Lu<sub>2</sub>O<sub>3</sub> (lutetia) (Pnma) by HSE06 hybrid DFT → calculated electronic band gap 5.68 eV; vs measured: Lu2O3 (Ia-3): band gap 5.79 eV (optical spectra)
Ba<sub>3</sub>Ni<sub>2</sub>O<sub>12</sub>P<sub>2</sub> (C2/m) by PBE0 → calculated electronic band gap 0.00 eV
LiBF<sub>4</sub> (lithium tetrafluoroborate) (I4<sub>1</sub>/a) by DD-RSH-CAM → calculated electronic band gap 16.47 eV
LaCuSnS3 (Cmcm) by r2SCAN meta-GGA → calculated electronic band gap 0.43 eV